{"formula": "Bi4O4Te3", "sg": "Amm2", "xc": "HSE", "computed band gap [eV]": 0.00}
{"formula": "lithium selenoindate", "sg": "P-4m2", "xc": "r²SCAN", "energy of formation [eV/atom]": -1.05}
{"formula": "sodium gallium iodide (Na3GaI4)", "sg": "I4/mmm", "xc": "HSE", "computed band gap [eV]": 2.69}
{"formula": "Y2PdAg", "sg": "Fm-3m", "xc": "PET-OMAD-S (machine-learned potential)", "energy of formation [eV/atom]": -0.60}
{"formula": "NbSe2Br2", "sg": "C2/m", "xc": "HSE06+D3", "volume [Å³/atom]": 26.1, "measured": "volume 25.58 Å³/atom (293 K, diffraction)"}
{"formula": "C4SiTiV2", "sg": "P3m1", "case": "same cell size and shape as Ta2TiSiC4", "xc": "GGA-PBEsol", "lowest optical phonon at the zone centre (negative if imaginary) [cm⁻¹]": 100.7}
{"formula": "niobium zirconium carbide (NbZr2C)", "sg": "Cmcm", "xc": "LDA", "density of states within about 0.2 eV of the Fermi level [states/eV per atom]": 0.841}
{"formula": "lutetium niobium germanide (LuNbGe4)", "sg": "Amm2", "case": "same cell size and shape as LuHfGe4", "xc": "r²SCAN", "remark": "without LO-TO splitting", "top optical phonon [cm-1]": 226}